1. monoclinic ScSbSe3 in P21/m, No. 11: r²SCAN+D4 volume 26.5 Å3/atom
2. enargite-type copper selenophosphate: r2SCAN volume 20.4 Å3/atom; vs lab value: volume = 20.39 Å³/atom (diffraction)
3. rhombohedral AuSb3 (gold antimonide) in R-3m, No. 166: r²SCAN+rVV10 volume 25.5 Å3/atom; vs lab value: AuSb3 (Im-3m): volume = 28.09 Å³/atom (diffraction)
4. orthorhombic intermetallic YAuAl2 in Cmcm, No. 63: r2SCAN volume 19.3 Å3/atom
5. rhombohedral intermetallic Y2Zn17 in R-3m, No. 166: r2SCAN volume 15.4 Å3/atom; vs lab value: volume = 16.07 Å³/atom (diffraction)
6. beta-ZnPrPO: HSE06 volume 18.2 Å3/atom
7. rhombohedral TiK2Si3O9 in R3, No. 146: r²SCAN+rVV10 volume 14.1 Å3/atom; vs lab value: volume = 14.32 Å³/atom (diffraction)
8. tetragonal Al2BiAs (aluminum bismuth arsenide) in P-4m2, No. 115: r²SCAN+rVV10 volume 26.9 Å3/atom
9. tetragonal CaZrAs2 (calcium zirconium arsenide) in I41/amd, No. 141: r2SCAN volume 22.8 Å3/atom
10. Sr4Ti3O10 in I4/mmm: r2SCAN volume 12.6 Å3/atom
11. tetragonal CdBeO2 (cadmium beryllium oxide) in I-42d, No. 122: r2SCAN volume 10.3 Å3/atom
12. monoclinic BiIn3S4 (bismuth indium sulfide) in Cc, No. 9: HSE06+D3 volume 24.2 Å3/atom